Simulation summary

Formula & Space group & System & lab value & Method & Remark & Result \\
\hline
PdBa$_2$O$_3$ & Immm & - & - & WC & - & electronic DOS in a window of about ±0.2 eV centered on the Fermi energy 0.158 states/eV per atom \\
T2-Al$_2$MgC$_2$ & - & -1.6% biaxial strain in the (11-20) plane & - & PBE+D3(BJ) & doubtful & directionally averaged hole effective mass (harmonic mean) 0.627 m0 \\
β-trisilicon tetranitride & - & started as P63/m & formation enthalpy = -828 kJ/mol (powder, 298.15 K, fluorine combustion calorimetry) & PET-OMat-S (machine-learned potential) & - & formation energy from the elements -1.16 eV per atom \\
zincblende aluminum monophosphide & F$\bar{4}$3m & +1.6% biaxial strain in the (110) plane & unstrained AlP (zincblende, F-43m): smallest direct gap = 3.63 eV (at zone centre, extrapolated to 0 K) & HSE06@PBE & - & theoretical direct band gap 3.772 eV \\
CsCl-type SiRu & - & - & - & PET-OMAD-S (machine-learned potential) & - & G$_{VRH}$ 113.6 GPa; Young's modulus E in the Hill approximation 295.8 GPa; elastic stiffness c11 455.2 GPa; elastic stiffness c12 146.8 GPa; elastic stiffness c44 92.35 GPa; highest Gamma-point phonon wavenumber of the calculated cell 313.3 cm^-1 \\
Mo$_3$Ti & P4/mmm & - & - & r²SCAN & - & cell volume per atom 15.6 Å3/atom \\
antifluorite Be2B & Fm-3m & - & - & PBEsol & without LO-TO splitting & highest Γ-point phonon frequency 706 cm^-1 \\
AlB2-type titanium diboride & - & - & volume = 8.55 Å³/atom (diffraction) & PBE & - & cell volume per atom 8.6 Å3/atom \\
AlNb & I4$_1$/amd & - & - & rev-vdW-DF2 & - & electronic DOS in a window of about ±0.2 eV centered on the Fermi energy 0.557 states/eV per atom; Fermi velocity averaged over the Fermi surface 4.290 10⁵ m/s \\
zinc-blende AlAs & F-43m & - & band gap = 2.16 eV (cubic, indirect) & GW (G0W0 from PBE) & - & theoretical band gap 1.98 eV \\
ordered Rb$_{0.25}$K$_{0.75}$Cl & Pm$\bar{3}$m & - & - & PBE0@PBE & - & theoretical band gap 7.21 eV \\
2H-SnS2 & P-3m1 & -1% biaxial strain in the (0001) plane & unstrained SnS2 (P-3m1): electron mobility = 51.5 cm²/(V s) (295 K, Hall mobility, highest value in a review's table) & PBEsol on HSE06 bands + SOC & - & isotropic average of the electron mobility at T = 300 K 71.13 cm² V⁻¹ s⁻¹; average in-plane electron mobility at 300 K (strain plane) 77.39 cm² V⁻¹ s⁻¹; mobility of electrons along the normal to the strained plane at T = 300 K 58.61 cm² V⁻¹ s⁻¹; orientation-averaged mobility of holes at 300 K 12.74 cm² V⁻¹ s⁻¹; mean μ$_p$ within the strained plane at T = 300 K 7.210 cm² V⁻¹ s⁻¹; hole mobility μ$_⊥$ at 300 K (perpendicular to the strain plane) 23.79 cm² V⁻¹ s⁻¹ \\
BeTe (beryllium telluride) & F$\bar{4}$3m & +1.6% biaxial strain in the (001) plane, other dimensions held & - & LAK & - & E$_{strain}$ 4.945 meV atom⁻¹; average in-plane stress (tensile positive) 2.046 GPa \\
cubic boron monoarsenide & F$\bar{4}$3m & +1% biaxial strain in the (001) plane & unstrained BAs (F-43m): volume = 13.63 Å³/atom (diffraction) & PET-OMat-S (machine-learned potential) & - & cell volume per atom 14.2 Å3/atom \\
ceria (ceric oxide) & - & -1% uniaxial strain along [111] & unstrained CeO2 (Fm-3m): volume = 13.20 Å³/atom (diffraction) & LAK & - & cell volume per atom 13.8 Å3/atom \\
rutile osmium(IV) oxide & - & - & - & PET-OMAD-S (machine-learned potential) & - & G$_{VRH}$ 83.11 GPa; Young's modulus E in the Hill approximation 227.5 GPa; elastic stiffness c11 307.9 GPa; elastic stiffness c12 280.4 GPa; elastic stiffness c13 217.9 GPa; elastic stiffness c33 618.5 GPa \\
WTaC & P3m1 & - & - & PET-OMAD-S (machine-learned potential) & - & B$_0$ 276 GPa \\
AlAu$_2$Ti & Fm$\bar{3}$m & on the lattice of TiCu2Al & - & optB88-vdW & - & electronic DOS in a window of about ±0.2 eV centered on the Fermi energy 0.485 states/eV per atom; Fermi velocity averaged over the Fermi surface 5.052 10⁵ m/s \\
zincblende boron monophosphide & - & -0.75% uniaxial strain along [111] & - & MACE-MPA-0 (machine-learned potential) & - & E$_{strain}$ 0.694 meV atom⁻¹; uniaxial tensile stress (negative in compression) -2.563 GPa \\
KF & Fm-3m & - & volume = 19.11 Å³/atom (diffraction) & r2SCAN+rVV10 & - & cell volume per atom 18.4 Å3/atom \\
NaCl-type sodium hydride & - & - & - & PBEsol & - & directionally averaged hole effective mass (harmonic mean) 1.409 m0; G$_{VRH}$ 20.39 GPa; Young's modulus E in the Hill approximation 47.69 GPa; elastic stiffness c11 47.49 GPa; elastic stiffness c12 12.35 GPa; elastic stiffness c44 22.51 GPa \\
ordered Mg$_{0.5}$Zn$_{0.5}$Se & P3m1 & - & - & LDA & without LO-TO splitting & highest Γ-point phonon frequency 300 cm^-1 \\
Au$_2$LaB$_2$ & I4/mmm & - & - & PBEsol & - & cell volume per atom 15.5 Å3/atom \\
δ′-niobium(III) nitride & - & - & - & r²SCAN & - & ρ$_{0λ}$ within the basal plane 28.88 10⁻¹⁶ Ω m²; ρλ along the c-axis 20.10 10⁻¹⁶ Ω m² \\